Within DFT-r2SCAN, a substitutional Sn impurity at the Sb site (Sn_Sb) (site 2 of 2) in ordered GaP0.5Sb0.5 (#156) (1 in 8) (remark: doubtful) is found to have a ΔE_sub of 0.6 eV. The (001) surface of PbTe2 (Pa-3) (11.4 Å film) was studied in HSEsol, where its electron affinity (EA) equals 3.7 eV. The (0001) face of Nb3Se4 (#176) (8.6 Å film) was studied in DFT-r2SCAN, where its E_surf equals 1.1 J m⁻². Co2C (#58) was studied in DFT-PBEsol, where its atomic volume equals 9 Å3/atom. As measured, it has a volume of 9.38 Å³/atom (diffraction). Within DFT-HSE06, ordered W0.25Mo0.75SeTe (#25) is found to have a calculated widest band gap in the vicinity of the Fermi level of 1.213 eV and a calculated electronic gap between occupied and empty levels of 1.213 eV. Within DFT-r2SCAN, a substitutional In impurity at the Sn site (In_Sn) (4-fold site) in Sn7Ru3 (#229) (7.14% In) (remark: doubtful: the k-mesh, or the interpolation on it, may be too coarse) is found to have a relative change in volume per atom of 0.072 %. Within DFT (LDA), rhombohedral CrI3 is found to have a magnetization M of 0.8 Bohr magnetons per atom. Experiment gives CrI3 (R-3) a saturation moment per atom of 0.75 μB (SQUID magnetometry). Within DFT-PBEsol, a substitutional Te impurity at the S site (Te_S) in HgAg2SiS2Se2 (#42) (1 in 8) is found to have a calculated electronic gap between occupied and empty levels of 0.021 eV. A nanosheet of Si2Te3 (#162) (3 layers) was studied in DFT (LDA), where its workfunction equals 4.8 eV. Within DFT-PBEsol, the (100) face of Ba4SbTe2Br (#139) (3.4 Å film) is found to have an ionization potential of 3.1 eV. The (001) surface of MgZrCo (Cmcm) (11.9 Å film) was studied in DFT-PBEsol, where its electronic DOS in a window of about ±0.2 eV centered on the Fermi energy equals 0.866 states/eV per atom. A substitutional vanadium impurity at the Fe site in Fe3Te8 (#148) (1 in 9) was studied in HSE12, where its total spin moment per cell equals 13 Bohr magnetons and its maximum atom-resolved spin moment equals 2.559 Bohr magnetons.